1. tetragonal CuBaSeF(102) surface (space group P4/nmm, No. 129): r2SCAN meta-GGA specific surface energy 0.44 J/m2
2. monoclinic ZrYF7 (space group P21, No. 4): r²SCAN0, of the electrons alone, at long wavelengths linear birefringence 0.011, refractive index 1.445
3. tetragonal TlBe2Zr2 (space group P4/mbm, No. 127): r2SCAN meta-GGA shear modulus μ 90 GPa, E-modulus 215 GPa
4. monoclinic FeCuNa2O4 (space group P2/m, No. 10): Meep, on r²SCAN+U with the gap of HSE06 wire-grid polarizer extinction ratio at 248 nm 10.2 dB, 248 nm transmittance as a wire-grid polarizer 57 %
5. rhombohedral Ag8Na3Rb (space group R3m, No. 160): r²SCAN with the coupling to phonons electronic heat capacity coefficient calculated with r2SCAN, after any correction for spin-orbit interaction 10.30 mJ/(mol K²)
6. Sr2NiUO6 (space group P21/c): r²SCAN+U (remark: the magnetic order is undecided) magnetic moment 0.00 μ_B/atom
7. monoclinic Sc3BiSe2 (space group C2/c, No. 15): r2SCAN meta-GGA mean atomic volume 22.6 A^3/atom
8. monoclinic RuLaBa2O6 (space group C2/m, No. 12): r2SCAN meta-GGA mean atomic volume 15.7 A^3/atom [experimental value: RuLaBa2O6 (P-1): volume 15.59 Å³/atom (diffraction)]
9. hexagonal Co3HfB2 (space group P6/mmm, No. 191): r2SCAN meta-GGA formation energy from the elements -0.49 eV/atom
10. orthorhombic AlGaInSb3 (space group Imm2, No. 44): r²SCAN+rVV10 formation energy from the elements -0.20 eV/atom
11. hexagonal GaHf2N (space group P63/mmc, No. 194): r²SCAN+rVV10 magnetic moment 0.00 μ_B/atom
12. cubic W3Ti (space group Fm-3m, No. 225): Eliashberg theory (on r²SCAN's linear response, with PBEsol's spin-orbit correction) electronic heat capacity coefficient calculated with r2SCAN, after any correction for spin-orbit interaction 10.48 mJ/(mol K²), superconducting transition temperature from anisotropic Eliashberg theory in r2SCAN, including any correction for spin-orbit coupling 0.2 K, electron-phonon coupling strength 0.37, isotropic Migdal–Eliashberg critical temperature 0.2 K, clean-limit London penetration depth (r2SCAN, with any spin-orbit correction) 32 nm, coherence length ξ of the defect-free superconductor from r2SCAN, with any correction for spin-orbit interaction 3858 nm
13. monoclinic In5La3O12 (space group Pm, No. 6): r²SCANh mean atomic volume 13.6 A^3/atom
14. rhombohedral Mo2TaTi2 (space group R-3m, No. 166): r2SCAN meta-GGA shear modulus μ 65 GPa, E-modulus 175 GPa
15. orthorhombic ZrLu2O5 (space group Cmcm, No. 63): Boltzmann equation in the hybrid HSE06 wave-like tunneling fraction of κL at room temperature from the Boltzmann transport equation with HSE06 2.00 %, κL anisotropy (max/min) at room temperature from the HSE06 phonon BTE 1.56, smallest eigenvalue of the HSE06 κl tensor at room temperature 9.09 W/(m K), avg. phonon linewidth/frequency (300 K, BTE, HSE06) 1.70 %, HSE06-BTE ⟨κl⟩ at room temperature 12.05 W/(m K)
16. Lu2GeTe (space group R-3m): Boltzmann equation in the hybrid HSE06 (remark: without scattering by electrons; metallic, and in good metals electrons carry most of the heat; the lattice part leaves out scattering by electrons, so may be too high) κL anisotropy (max/min) at room temperature from the HSE06 phonon BTE 1.19, lattice thermal conductivity along the least conductive direction at room temperature (BTE, HSE06) 8.93 W/(m K), orientation-averaged phonon thermal conductivity at room temperature calculated with the HSE06 hybrid functional 10.08 W/(m K)